intermetallic LaBi in No. 225 was studied in the RPA on formation and cohesion (on PBEsol's orbitals), where its RPA energy of formation ΔE_f equals -1.16 eV/atom. As measured, it has a formation enthalpy of -53 kcal/mol, or -1.15 eV/atom (NaCl type).

the barium aluminum sulfide BaAl2S4 in No. 66 was studied in the RPA on formation and cohesion (on PBEsol's orbitals), where its RPA energy of formation ΔE_f equals -1.76 eV/atom and its RPA cohesive energy equals 4.46 eV/atom.

Within the RPA on formation and cohesion (on PBEsol's orbitals), NaCaBN2 in No. 63 is found to have a RPA energy of formation ΔE_f of -1.00 eV/atom and a RPA cohesive energy of 4.53 eV/atom.

intermetallic YNi4Ga in No. 65 was studied in the RPA on formation and cohesion (on PBEsol's orbitals), where its RPA energy of formation ΔE_f equals -0.50 eV/atom.

the barium aluminum oxide BaAl2O4 in No. 182 was studied in the RPA on formation and cohesion (on PBEsol's orbitals), where its RPA energy of formation ΔE_f equals -3.32 eV/atom and its RPA cohesive energy equals 5.86 eV/atom. As measured, BaAl2O4 (P63) has a formation enthalpy of -2327.6 kJ/mol (298 K).

ClF5 in No. 36 was studied in the RPA on formation and cohesion (on PBEsol's orbitals), where its RPA energy of formation ΔE_f equals -0.36 eV/atom and its RPA cohesive energy equals 1.03 eV/atom.

Within the RPA on formation and cohesion (on PBEsol's orbitals), CsSH in Pnma is found to have a RPA energy of formation ΔE_f of -0.95 eV/atom and a RPA cohesive energy of 2.84 eV/atom. Experimentally, CsSH (Pm-3m) has a formation enthalpy of -263.2 kJ/mol.

Within the RPA on formation and cohesion (on PBE's orbitals), Cu3Au-type NbIr3 is found to have a RPA energy of formation ΔE_f of -0.66 eV/atom and a RPA cohesive energy of 7.59 eV/atom.

B82-Zr2Al was studied in the RPA on formation and cohesion (on PBEsol's orbitals) (remark: from hcp Zr), where its RPA energy of formation ΔE_f equals -0.38 eV/atom.

half-Heusler TiIrSb in F-43m was studied in the RPA on formation and cohesion (on PBE's orbitals), where its RPA energy of formation ΔE_f equals -0.85 eV/atom and its RPA cohesive energy equals 5.56 eV/atom.

L12 TiPt3 in Pm-3m was studied in the RPA on formation and cohesion (on PBEsol's orbitals) (remark: from hcp Ti), where its RPA energy of formation ΔE_f equals -0.89 eV/atom.

Within the RPA on formation and cohesion (on PBE's orbitals), the lithium zinc nitride LiZnN in No. 216 is found to have a RPA energy of formation ΔE_f of -0.37 eV/atom and a RPA cohesive energy of 2.82 eV/atom. In the lab, LiZnN (F-43m) shows a formation enthalpy of -0.475 eV/atom (powder, high-temperature oxide melt drop solution calorimetry).

Within the RPA on formation and cohesion (on PBEsol's orbitals), the lithium copper silicide LiCu3Si in No. 63 is found to have a RPA energy of formation ΔE_f of -0.15 eV/atom and a RPA cohesive energy of 3.24 eV/atom.